compound & symmetry & system & method & result & measured \\
\hline
orthorhombic ZnSiN$_2$ & No. 33 & - & PBE+D3(BJ) & effective mass of electrons 0.32 m₀ & - \\
Zr$_2$SiGeO$_8$ & No. 47 & under biaxial strain of -1.5% in the (010) plane & r2SCAN & effective mass of electrons 0.56 m₀ & - \\
ordered GaTe$_{0.5}$Se$_{0.5}$ & No. 187 & P-6m2 ordering, 5% unlike pairs & PBE+D3(BJ) & directionally averaged hole effective mass (harmonic mean) 0.145 m₀; energy difference ΔE with respect to the P-6m2 arrangement having 30% dissimilar-atom pairs -0.334 meV atom⁻¹ & - \\
beta-MoSi2 & P6222 & - & PET-OMAD-S (machine-learned potential) & volume per atom 13.2 Å3/atom & MoSi2 (I4/mmm): volume = 13.42 Å³/atom (diffraction) \\
Zn$_4$As$_2$S & No. 123 & - & optB88-vdW & volume per atom 20.0 Å3/atom & - \\
YH2F & P4/mmm & at 1.5 GPa & HSE06@PBE & calculated minimum direct band gap 3.739 eV & - \\
PbZrO$_3$ & No. 38 & +1.5% strain along the [010] axis, no transverse cell relaxation & PET-OMat-S (machine-learned potential) & softest optical mode frequency at q = 0 (negative if unstable) -69.48 cm-1 & - \\
Nb2WIrO8 & Cmm2 & - & PET-OMat-S (machine-learned potential) & compression modulus 218 GPa & - \\
In$_2$AlP$_3$ & No. 156 & under biaxial strain of +1% in the (11-20) plane & LDA & calculated minimum direct band gap 0.691 eV & - \\
NiCrO4 & Cmcm & -0.5% uniaxial strain along [100] & r2SCAN & cell length a 5.442 Å; b 8.174 Å; c 6.121 Å; ρ 4.261 g/cm3; average nearest-neighbor distance 1.713 Å; shortest Ni–neighbor distance in the first coordination shell 1.976 Å & NiCrO4 (Cmcm): a = 5.482, b = 8.237, c = 6.147 Å (powder, X-ray diffraction, on the paper's own axes) \\
hexagonal GdCl$_3$ & - & uniaxial [0001] strain of -1% & PBEsol & net magnetization 1.75 Bohr magnetons per atom & unstrained GdCl3 (P63/m): saturation moment per atom = 1.75 μB \\
SnWS$_2$Se$_2$ & No. 156 & - & LDA & average DOS within approximately ±0.2 eV of the Fermi level 0.275 states/eV per atom & - \\